PBEsol predicts that Zn$_{2}$Hg$_{2}$CdSe$_{5}$ (R3m) (keeping the CdHg$_{2}$Zn$_{2}$S$_{5}$ lattice) has a calculated band gap of 0.00 eV.
HSE06 gives Zn$_{2}$N (Pnnm) a calculated band gap of 0.00 eV.
LDA predicts that AlKRbF$_{5}$ (Pmmm) (shear strain of +4.5% between the [010] and [100] directions) has a calculated band gap of 6.55 eV.
HSE06 predicts that MnGeN$_{2}$ (P6$_{3}$/mmc) (keeping the CoGeN$_{2}$ lattice) has a calculated band gap of 0.00 eV. Measurements on unstrained MnGeN2 (Pna21) find a band gap of 2.5 eV (powder, diffuse reflectance).